crystal	space group	theory	average volume per atom [A^3/atom]	observed
Au₂O₄Sr	I4₁/a, #88	r2SCAN	14.0	volume 13.88 Å³/atom (diffraction)
FeSO3	Pnma	r²SCAN+U	11.3	FeSO3 (R-3): volume 12.26 Å³/atom (diffraction)
BaGePt₃	P4/nmm, #129	r2SCAN	20.4	-
Br₃Li₂Rb	Cmc2₁, #36	r²SCAN+rVV10	30.3	-
CCu₃Re₄	P-6m2, #187	r2SCAN	12.7	-
Co₄Cr₁₆O₃₉	Pmm2, #25	r²SCAN+U	9.5	-
iodine	Ccce, #68	r²SCAN+D3	41.3	I (Cmce): volume 42.63 Å³/atom (diffraction)
ClHMnO	P6₃mc, #186	r²SCAN+U	13.9	-
Li₆MgO₆Zr	R3, #146	r2SCAN	9.5	-
Cu2CoMnS4	P-421m	r2SCAN	18.1	-
lead bromide iodide	R-3, #148	PBE	62.6	-
F₆Mn₂Ni	P-42₁m, #113	PBEsol	12.2	-
CsH₂In	Cmcm, #63	r2SCAN	26.6	-
AcCl₃I	P2₁/m, #11	r²SCAN+rVV10	32.4	-
MnRuIrSb	F-43m	r2SCAN	15.3	-
DyLiS₂	P6₃/mmc, #194	vdW-DF3-opt2	20.7	-
BaSn₃	P6₃/mmc, #194	PBE	32.4	volume 30.93 Å³/atom (120 K, diffraction)
AsBe₂CaP	P-3m1, #164	r2SCAN	16.8	-
BaSbO3	C2/m	r2SCAN	15.6	-
CaCs₂F₄	I4/mmm, #139	PBE	22.4	-
AgYSe2	P212121	r2SCAN	24.9	-
La₂O₉Y₄	C2/m, #12	PBE	15.0	-
Ba3NiNb2O9	P-3m1	r²SCAN+U	13.6	-
CaEu₂O₃	C2/c, #15	r2SCAN	15.4	-